| Compound | Space group | Case | Method | Remark | Result | lab value |
|---|---|---|---|---|---|---|
| Na$_{5}$PO$_{4}$Te | P4/nmm | - | mBJ | doubtful | directionally averaged hole effective mass (harmonic mean) 2.788 m_e | - |
| blossite (Cu$_{2}$V$_{2}$O$_{7}$) | - | - | r2SCAN+D3(BJ) | not the ground state | formation energy per atom -1.9 eV per atom | - |
| ZrGaAl | Pnma | - | MS1 | - | average DOS within approximately ±0.4 eV of the Fermi level 0.283 states/eV per atom | - |
| YWB$_{4}$ | Pbam | (010) face, 5.8 Å film | r2SCAN+D3(BJ) | - | work function φ 4.3 eV | - |
| ordered GeS$_{0.25}$Se$_{0.75}$ | Cmc2$_{1}$ | two-dimensional (2D) nanosheet, 1 layer | DFT-HSE06 | - | computed energy gap 1.7 eV | GeS0.25Se0.75 (alloy, Pnma): band gap = 1.27 eV (nanostructure, diffuse reflectance) |
| ScCuIn | P6$_{3}$/mmc | neutral Sc interstitial (Sc$_\text{i}$), 36-atom cell | DFT (LDA) | - | average DOS within approximately ±0.4 eV of the Fermi level 0.695 states/eV per atom | - |
| Ti$_{3}$TaGa$_{2}$C$_{2}$ | P3m1 | - | PET-OMat-S (machine-learned potential) | without LO-TO splitting | maximum zone-center phonon frequency (no LO-TO splitting) 662 cm⁻¹ | - |
| SrVZnF$_{6}$ | P312 | (11$\bar{2}$0) face, 5.4 Å film | r2SCAN+rVV10 | - | largest local spin magnetic moment μ$_{spin}$ 2.317 Bohr magnetons | - |
| Cr$_{2}$Ru | Fd$\bar{3}$m | neutral missing Cr atom (v$_\text{Cr}$), 24-atom cell | r2SCAN+SOC | - | average DOS within approximately ±0.4 eV of the Fermi level 0.921 states/eV per atom | - |
| Cd$_{6}$S$_{4}$SeTe | P1 | Ga on the Cd site (Ga$_\text{Cd}$) (next to 3 S and 1 Se), 1 in 24 | DFT-r2SCAN | - | lattice parameter a 4.267 Å; unit-cell edge length b 7.370 Å; lattice parameter c 11.27 Å; ΔV$_{atom}$/V$_{atom}$ -0.235 % | - |
| Mg4CdHg5Te10 | C2 | - | HISS | - | computed energy gap 1.5 eV | - |
| GeBiSbTe₄ | No. 3 | - | AM05 | - | computed electronic gap between occupied and empty levels 0.000 eV | - |
| TiSnS$_{3}$Se | Imm2 | (110) face, 10.1 Å film | DFT-r2SCAN | - | avg. NN distance r$_{NN}$ 2.344 Å; slab thickness between the outermost nuclei 10.62 Å; minimum interatomic distance 2.208 Å | - |
| Co2Si3 | - | (0001) film, about 9 Å thick, with Al for the outermost Si | DFT-HSE06 | - | computed energy gap 0.0 eV | - |
| Ni$_{5}$B$_{3}$ | Fmmm | - | DFT-HSE06 | - | average DOS within approximately ±0.4 eV of the Fermi level 0.309 states/eV per atom | - |
| Mg$_{5}$Au$_{3}$ | P6$_{3}$/mcm | Li on the Mg site (Li$_\text{Mg}$) (8-fold site), 1 in 20 | PET-MAD-S 1.6 (machine-learned potential) | - | substitutional energy 0.0 eV | - |
| r-TiAl$_{2}$ | - | (001) face, 12.1 Å film | r2SCAN+rVV10 | doubtful: it includes the strain energy of another functional's geometry | γ$_{surf}$ 1.9 J m-2 | - |
| Ti$_{5}$CrSi$_{2}$ | P$\bar{4}$m2 | - | DFT-PBEsol | - | formation energy per atom -0.5 eV per atom | - |
| CdHgGeSe$_{4}$ | I$\bar{4}$ | - | DFT-HSE06 | - | computed energy gap 1.6 eV | - |
| Li2ZrO3 | Cmmm | - | r2SCAN+rVV10 | - | computed energy gap 4.1 eV | Li2ZrO3 (C2/c): smallest direct gap = 5.5 eV (powder, UV-vis diffuse reflectance) |
| MgLaCu | P$\bar{6}$2m | (10$\bar{1}$0) face, 13.2 Å film | DFT (LDA) | doubtful: it includes the strain energy of another functional's geometry | γ$_{surf}$ 1.2 J m-2 | - |
| Ti$_{2}$Pt$_{2}$Se$_{5}$Te$_{3}$ | P3m1 | neutral missing Se atom (v$_\text{Se}$) (site 1 of 5), 36-atom cell | rVV10 | - | average DOS within approximately ±0.4 eV of the Fermi level 0.501 states/eV per atom; spin polarisation near the Fermi level 16.13 %; net spin magnetisation per cell 2.225 Bohr magnetons; largest local spin magnetic moment μ$_{spin}$ 0.610 Bohr magnetons | - |
| HfSnS4 | C2/c | sheet, 1 layer | WC | - | effective mass of electrons 0.47 m_e | - |
| Pb$_{2}$Sn$_{2}$SeTe$_{3}$ | C2/m | (100) face, 21.8 Å film | BEEF-vdW | - | CBM depth below vacuum 4.5 eV | - |
| Ta3Nb2V2N7 | P3m1 | Bi substituting for Ta (site 3 of 3), 8.33% Bi | r2SCAN0 | - | computed width of the largest electronic gap close to E$_{F}$ 0.718 eV; computed electronic gap between occupied and empty levels 0.718 eV | - |
| SrYZn$_{2}$Ga$_{2}$ | P$\bar{3}$m1 | (11$\bar{2}$0) face, 8.9 Å film | r2SCAN+SOC | - | work function φ 3.6 eV | - |
| BaMgPtGe2 | I-4m2 | (100) surface, 8.8 Å film | DFT (LDA) | - | computed energy gap 0.0 eV | - |
| RhMn$_{2}$NiSe$_{8}$ | C2/m | - | rVV10 | not the ground state | volume per atom 20 Å3/atom | - |
| CuInBrI$_{3}$ | P1 | Cl on the I site (Cl$_\text{I}$) (site 3 of 3), 1 in 15 | DFT-HSE06 | - | lattice parameter a 6.486 Å; unit-cell edge length b 6.607 Å; lattice parameter c 7.268 Å; ⟨d$_{NN}$⟩ (dopant site, 2-fold coordination) 2.399 Å; ΔV$_{atom}$/V$_{atom}$ -1.044 % | - |
| Y4ScSe4 | I4/m | (110) surface, 6.2 Å film | DFT-PBEsol | - | computed energy gap 0.0 eV | - |
| Li₄Rb₄SeSTe₂ | No. 107 | - | DFT-PBEsol | - | volume per atom 28 Å3/atom | - |
| ZrAu$_{2}$Ga | Fm$\bar{3}$m | Cu on the Au site (Cu$_\text{Au}$), 1 in 16 | DFT-r2SCAN | - | substitutional energy 0.5 eV | - |